Computed values

tetragonal U2Pt2In (P42/mnm, No. 136) | DFT (LDA) | calculated band gap 0.0 eV; vs expt.: band gap = 0 eV (metallic, no gap)
2H-BaNiO3 (P63/mmc, No. 194), cesium-on-barium substitution, sublattice concentration 1/6 | AK13 | calculated widest gap near the Fermi level 1.665 eV | calculated gap between filled and empty levels 0.000 eV
orthorhombic Rb2LiAs (Cmcm, No. 63), (010)-oriented surface, d_slab = 12.3 Å | DFT (PBEsol) | mean distance to the nearest neighbour 2.903 Å | distance between the film's outermost nuclei 12.08 Å | shortest distance between two atoms 2.403 Å
monoclinic FeCoMn4 (P21/m, No. 11) | DFT (PBEsol) (remark: doubtful) | formation energy 0.0 eV per atom
monoclinic Ag3Zn3Ga2 (C2/m, No. 12), (010)-oriented surface, d_slab = 6.8 Å | DFT (r2SCAN) | density of states within about 0.2 eV of the Fermi level 0.257 states/eV per atom
chalcopyrite MgSiP2 (I-42d, No. 122), molybdenum-on-magnesium substitution, dopant: Mo, 6.25% | PBEsol+DMFT | largest lasting moment of a d shell in the paramagnet 0.158 μB | largest instantaneous moment of a d shell 1.528 μB
tetragonal Cr2CoNi5 (I4/mmm, No. 139) | PET-OMat-S (machine-learned potential) | transverse speed of sound in a polycrystal 3.481 km/s | elastic Debye temperature 518.6 K
triclinic Pb2CdSn3S6 (P-1, No. 2), aluminum-on-cadmium substitution, sublattice concentration 1/4 | DFT (PBEsol) | lattice constant a 4.088 Å | lattice constant b 8.159 Å | lattice constant c 9.098 Å | mean distance from the doped site to its 6 nearest neighbours 2.537 Å | change in volume per atom -0.846 %